First-principles data

oxygen (O) [P4_2/mnm], pressure: 2 GPa | rev-vdW-DF2 | mean atomic volume 14.5 Å³ per atom
ordered In0.3Ga0.3Al0.4P0.6Sb0.4 [Cm] | DFT-PBEsol | mean atomic volume 25.1 Å³ per atom
C11H12FIN4O3 [P1], at 1 GPa | HSE12s+SOC | average electron effective mass 1.55 m_0
lithium carbodiimide (Li2CN2) [I4/mmm], +1% (001) biaxial strain | optB88-vdW | m_h* (harmonic average over directions) 1.151 m_0 | strain energy 0.484 meV/atom | average in-plane stress (tensile positive) 0.647 GPa
uranium dibismuthide (UBi2) [Pnma] | DFT (r2SCAN) | DOS within ~0.4 eV of E_F 0.977 states/eV per atom | spin polarization near the Fermi level 53.57 % | largest local spin magnetic moment μ_spin 2.548 Bohr magnetons [lab value: UBi2 (P4/nmm): ordered moment = 2.1 μB (for U)]
Mo2RhAl [P4/mmm] | r2SCAN+rVV10 | mean atomic volume 14.7 Å³ per atom
Hf2IrRhPd2Ga2 [P-4m2], lattice fixed to that of Hf2IrRhCo2Ga2 | DFT-PBEsol | reflectivity at 589 nm 42.06 % | refractive index at 589 nm 2.537 | extinction coefficient at 589 nm 2.237 | refractive index at 193 nm 1.795 | extinction coefficient at 193 nm 2.437
stibnite antimony sulfide [Pnma], -1.5% (100) biaxial strain | r2SCAN+D3(BJ) | cell length a 11.60 Å | unit-cell edge length b 3.778 Å | unit-cell parameter c 10.98 Å | D_calc 4.689 g/cm3 | average distance from each atom to its closest neighbor 2.511 Å | distance from sulfur to the closest atom in its first coordination shell 2.474 Å [lab value: Sb2S3 (Pnma): a = 11.284, b = 3.822, c = 11.203 Å (diffraction, on the paper's own axes); unstrained Sb2S3 (black, Pnma): density = 4.6 g/cm³ (298 K)]
Pt4Co4Ga [I4/mmm] | DFT (r2SCAN) | formation energy -0.20 eV/atom
CrMg3 [I4/mmm] | DFT-PBEsol | mean atomic volume 19.9 Å³ per atom
Co6PtGe4 [P3m1], +1.5% (0001) biaxial strain | DFT (r2SCAN) | net spin moment 0.62 μB/atom
Sc2IrCoGa4 [Amm2], +2% (001) biaxial strain | DFT-PBEsol | mean atomic volume 16.1 Å³ per atom
Sr3Al3Si2SbO14 [P321], +0.75% (0001) biaxial strain | hybrid DFT (HSE06) | strain along the (0001) plane normal -0.556 %
VRe [P2_1/m] | DFT-PBEsol | DOS within ~0.2 eV of E_F 0.589 states/eV per atom | average Fermi velocity 5.334 10⁵ m/s | energy relative to the Imma phase 53.09 meV/atom
Ag [Fm-3m] | SCC-DFTB (tight binding) | mean atomic volume 19.3 Å³ per atom [lab value: volume = 16.87 Å³/atom (diffraction)]
NbSnPt2S8 [C2/m] | hybrid DFT (HSE06) | calculated bandgap energy 0.00 eV
trirutile Ta2VO6 | MVS (remark: not the ground state) | largest local spin magnetic moment μ_spin 2.330 Bohr magnetons
ordered Si0.5Ge0.375Sn0.125 [Cmm2] | LAK | E_onset (α = 10 μm⁻¹) 2.293 eV | reflectivity at 589 nm 38.17 % | refractive index at 589 nm 4.217 | refractive index at 193 nm 1.113 | extinction coefficient at 193 nm 2.766
Ca3Mg [Cmcm], +0.75% [001] uniaxial strain | PET-OMat-S (machine-learned potential) | mean atomic volume 37.5 Å³ per atom
carbon diselenide (CSe2) [Cmce], pressure: 6 GPa | r2SCAN+rVV10 | mean atomic volume 20.9 Å³ per atom
hydrogen hexacyanocobaltate(III) (CoC6N6H3) [P-31m] | hybrid DFT (HSE06) (remark: doubtful) | average electron effective mass 2.70 m_0
Cu2ZnSiTe4 [Ama2] | DFT (r2SCAN) | calculated bandgap energy 0.51 eV [lab value: Cu2ZnSiTe4 (tetragonal, I-42m): band gap = 1.47 eV]
antiperovskite Sc3InN [Pm-3m], (111)-plane biaxial strain: +2.4%, cell clamped out of plane | PET-OMAD-S (machine-learned potential) | strain energy 15.88 meV/atom | average in-plane stress (tensile positive) 5.871 GPa
w-indium(III) nitride, +1.5% (0001) biaxial strain | DFT (LDA) | lowest Γ-point phonon frequency excluding acoustic modes (imaginary reported as negative) 87.87 cm-1
C4H4GaI3N2 [P-1] | PET-MAD-S 1.6+D3(BJ) (machine-learned potential) (remark: without LO-TO splitting) | highest Γ-point phonon frequency 3186 cm-1
ordered In0.5Al3.5NP3 [Pmm2], -2.4% [010] uniaxial strain | r2SCAN-L | mean atomic volume 17.8 Å³ per atom
PbZn2O3 [Immm] | hybrid DFT (HSE06) | mean atomic volume 12.6 Å³ per atom
Zn6Si2NF [Fm-3m] | PET-MAD-S 1.6 (machine-learned potential) | mean atomic volume 14.8 Å³ per atom
Y2OsNiGe4 [Amm2] | DFT-PBEsol | DOS within ~0.2 eV of E_F 0.533 states/eV per atom | shear modulus (VRH average) 29.92 GPa | Hill-averaged Young's modulus 82.50 GPa | ν_H 0.379 | longitudinal sound velocity v_l (polycrystalline) 4.330 km s⁻¹ | transverse elastic wave velocity in the polycrystal 1.913 km s⁻¹
CoPd3 [P4/nmm] | DFT (LDA) (remark: doubtful) | largest local spin magnetic moment μ_spin 1.800 Bohr magnetons [lab value: CoPd3 (phase not stated): ordered moment = 2 μB (for Co, neutron diffraction)]
Cs2KGaF6 [Fm-3m] | hybrid DFT (HSE06) | calculated smallest direct gap 8.668 eV
Pd2CuAuZn [Cmcm] | hybrid DFT (HSE06) | calculated bandgap energy 0.00 eV